1. monoclinic FePb₄Sb₆S₁₄ [P2₁/c]: HSEsol E_f -0.42 eV atom⁻¹
2. CoS2 [Pa-3]: PBEsol E_f -0.52 eV atom⁻¹ [measured: formation enthalpy -153.2 kJ/mol, or -0.5293 eV/atom (298 K)]
3. chalcopyrite InLiTe₂: HSE06 E_f -0.77 eV atom⁻¹
4. beta-SnAg₈Se₆: vdW-DF3-opt2 (remark: it relaxed far from the starting structure) E_f -0.11 eV atom⁻¹ [measured: formation enthalpy -320 kJ/mol (from the EMF of concentration cells)]
5. orthorhombic Cu₄YBa₂O₈ [Cmmm]: r2SCAN+rVV10 E_f -1.95 eV atom⁻¹
6. CsCl-type IrLu: AM05 E_f -0.82 eV atom⁻¹ [measured: formation enthalpy -171 kJ/mol (298 K, high temperature calorimetry)]
7. monoclinic OsO₄ [C2/c]: rVV10 E_f -1.12 eV atom⁻¹ [measured: formation enthalpy -94 kcal/mol (298 K)]
8. V5Ge3 [I4/mcm]: optB86b-vdW E_f -0.39 eV atom⁻¹ [measured: formation enthalpy -331.8 kJ/mol (tetragonal, 298 K)]
9. rock salt BaS [Fm3̄m]: revPBE E_f -2.08 eV atom⁻¹ [measured: formation enthalpy -460 kJ/mol (298 K)]
10. wurtzite AlN [P63mc]: PBEsol E_f -1.49 eV atom⁻¹ [measured: formation enthalpy -318.6 kJ/mol (hexagonal)]
11. cubic PbPd₃ [Pm3̄m]: LDA E_f -0.31 eV atom⁻¹ [measured: formation enthalpy -118.4 kJ/mol, or -0.3068 eV/atom (high-temperature direct synthesis calorimetry)]
12. orthorhombic VCuLiO₄ [Imma]: PBE+U E_f -1.95 eV atom⁻¹
13. PtPb [P63/mmc]: PBE E_f -0.22 eV atom⁻¹ [measured: formation enthalpy -69.39 kJ/mol (high-temperature direct synthesis calorimetry)]
14. orthorhombic Fe₂BaSe₃ [Pnma]: B3LYP E_f -1.19 eV atom⁻¹
15. orthorhombic Na₂SiO₃ [Cmc2₁]: LDA E_f -2.62 eV atom⁻¹ [measured: formation enthalpy -1554.9 kJ/mol (298 K)]
16. WCl4 [C2/m]: RPBE E_f -0.81 eV atom⁻¹ [measured: formation enthalpy -443.1 kJ/mol (298 K)]
17. trigonal CaI₂ [P3̄m1]: vdW-DF-cx E_f -1.66 eV atom⁻¹ [measured: formation enthalpy -535 kJ/mol (298 K)]
18. forsterite (Mg₂SiO₄): PBE E_f -2.81 eV atom⁻¹ [measured: formation enthalpy -520.4 kcal/mol (forsterite, 298 K)]
19. NaH3Se2O6 [P21/c]: HSE06+D3 E_f -1.07 eV atom⁻¹ [measured: formation enthalpy -1316.6 kJ/mol (single crystal, 298.15 K, solution/reaction calorimetry)]
20. rock salt GeTe: HSE06 E_f -0.03 eV atom⁻¹ [measured: GeTe (R3m): formation enthalpy -7.8 kcal/mol (298 K)]
21. helvine (Mn₄Be₃Si₃O₁₂S): vdW-DF3-opt2 E_f -2.38 eV atom⁻¹
22. tetragonal La₅Si₃ [I4/mcm]: BLYP E_f -0.52 eV atom⁻¹
23. L12 Pd₃Y: revPBE E_f -0.85 eV atom⁻¹ [measured: formation enthalpy -316 kJ/mol (give or take 0.067, by direct synthesis calorimetry)]
24. orthorhombic VAg₂I₃O₁₁ [Pbca]: LDA E_f -0.94 eV atom⁻¹
25. B2 GaRh: r2SCAN+D3 E_f -0.76 eV atom⁻¹ [measured: formation enthalpy -146 kJ/mol (give or take 0.024, by direct synthesis calorimetry)]
26. tetragonal VCeO₄ [I4₁/amd]: PBE+D3 E_f -2.96 eV atom⁻¹
27. seligmannite (CuPbAsS₃): revTPSS E_f -0.28 eV atom⁻¹
28. monoclinic WCaSr₂O₆: vdW-DF3-opt2 E_f -3.05 eV atom⁻¹
29. monoclinic Zn₂P₂S₆ [C2/m]: rVV10 E_f -0.43 eV atom⁻¹
30. rhombohedral Al₂Li₃ [R3̄m]: r2SCAN+D3 E_f -0.20 eV atom⁻¹
31. rutile TiO2 [P42/mnm]: HSEsol E_f -3.28 eV atom⁻¹ [measured: formation enthalpy -945 kJ/mol (rutile, 298.15 K)]
32. CsHoZnTe3 [Cmcm]: vdW-DF3-opt2 E_f -1.10 eV atom⁻¹